DFT results

HSE06 hybrid DFT predicts that SrCa3O6 (P4/nmm, tetragonal) has a calculated minimum vertical gap between the valence and conduction bands of 4.44 eV.
In experiments on Al0.8In0.2N (alloy, P63mc), the band gap is 4.44 eV (film, in the basal plane, 300 K, spectroscopic ellipsometry) and the band gap is 4.24 eV (film, along c, 300 K, spectroscopic ellipsometry). HSE06 hybrid DFT gives Al4InN5 (Pna2_1, orthorhombic) a calculated minimum vertical gap between the valence and conduction bands of 4.22 eV, a bandgap calculated with spin–orbit coupling (SOC) of 4.22 eV, a crystallographic density Dx of 4.33 g/cm^3 and an E_compound − E_competing phases of 33 meV per atom.
HSE06 hybrid DFT gives In4SiTe3Se (Pa-3, cubic) a calculated minimum vertical gap between the valence and conduction bands of 1.55 eV.
HSE06 hybrid DFT predicts that MgPt2O6H2 (P6_3/m, hexagonal) has a calculated minimum vertical gap between the valence and conduction bands of 3.60 eV.
As measured, SiS (phase not stated) has a density of 1.85 g/cm³. HSE06+D3 gives SiS (P2_1/c, monoclinic) a calculated minimum vertical gap between the valence and conduction bands of 1.01 eV, a crystallographic density Dx of 2.35 g/cm^3 and an E_compound − E_competing phases of 77 meV per atom.
HSE06 hybrid DFT gives Cu3NaS2 (Fd-3m, cubic) a calculated minimum vertical gap between the valence and conduction bands of 2.41 eV.
HSE06 hybrid DFT predicts that Cu3Ba2Tl2F12 (Pn-3, cubic) has a calculated minimum vertical gap between the valence and conduction bands of 4.22 eV.
HSE06 hybrid DFT predicts that CaAuBF10 (R-3, rhombohedral) has a calculated minimum vertical gap between the valence and conduction bands of 4.26 eV.